Computed values

HfZrO4 (P-4m2), +1.2% biaxial strain in the (001) plane by DFT-PBEsol (remark: without LO-TO splitting) -> highest Γ-point phonon frequency 645 cm^-1
Ni₂Hg₃Ge (Fd-3m, #227) by DFT-PBE -> enthalpy of formation 0.09 eV atom⁻¹
Al2AsSb (P3m1) by PET-OMAD-S (machine-learned potential) -> lowest optical-branch frequency at the BZ center (negative for an imaginary mode) 57.20 cm^-1
Zr₄In₂BO (P-3m1, #164), at 2 GPa by DFT-PBEsol -> lattice parameter a 3.373 Å, length of lattice vector c 14.50 Å, mass density 7.224 g/cm3, average nearest-neighbor distance 2.489 Å, minimum distance from In to its nearest neighbors 3.066 Å, maximum first-shell In–neighbour separation r_max 3.373 Å
MgZn₃O₄ (Cm, #8), -2.4% biaxial strain in the (100) plane by DFT-PBEsol -> lowest optical-branch frequency at the BZ center (negative for an imaginary mode) 90.96 cm^-1
cubic BaFeO₃ (Pm-3m, #221), spins ferromagnetic by DFT-r2SCAN -> V/N 12.4 A^3/atom [measured: BaFeO3 (R3m): volume = 13.08 Å³/atom (293 K, diffraction)]
Ag5CuSn2 (Pm), +0.5% uniaxial strain along [100] by DFT-PBEsol -> maximum first-shell Sn–neighbour separation r_max 3.009 Å, strain averaged over the two transverse directions -0.186 %
CoAg2Cu (Pmm2) by DFT-PBEsol -> enthalpy of formation 0.33 eV atom⁻¹
antiperovskite MnFe₃N, -3% uniaxial strain along [110], other dimensions held by DFT-PBEsol (remark: doubtful) -> density of states N(E) averaged over approximately EF ± 0.2 eV 1.039 states/eV per atom, spin polarization near the Fermi level 17.19 %, largest local magnetic moment (spin contribution) 3.559 Bohr magnetons, energy relative to the unstrained structure -31.00 meV per atom, stress along the uniaxial loading direction (positive for tension) 0.986 GPa
W₂MoCo₂₀C₆ (Fm-3m, #225) by DFT-PBE -> lattice parameter a 10.38 Å
Pb₂HfTiO₆ (Pmm2, #25) by MACE-MPA-0 (machine-learned potential) -> lowest optical-branch frequency at the BZ center (negative for an imaginary mode) -48.31 cm^-1
pyrochlore AgTaO3 (Fd-3m) by DFT-r2SCAN -> enthalpy of formation -2.17 eV atom⁻¹